Computed values

formula  space group  system  functional  bulk modulus B_0 [GPa]  observed
cubic CdTe  -  +2.4% (001) biaxial strain  GGA-PBEsol  39  unstrained CdTe (cubic ZnS type, F-43m): bulk modulus 42 GPa (mean cation polyhedral modulus, equals crystal's by symmetry)
rutile MgF2  -  -  GGA-PBEsol  98  bulk modulus 99.1 GPa
trigonal SrAlSiH  P3m1  -  GGA-PBEsol  55  -
cubic HfOs  Pm-3m  -  rev-vdW-DF2  230  -
tetragonal WCo2Ag  P4/mmm  -  GGA-PBEsol  252  -
B2 YZn  -  -  GGA-PBE  61  bulk modulus 64.2 GPa (single crystal, from single-crystal elastic constants)
matlockite-type BaFI  -  -  PET-OMAD-S (machine-learned potential)  29  bulk modulus 36 GPa (powder, high-pressure X-ray diffraction)
GaAlO3  R3m  -  PBE+D3(BJ)  106  -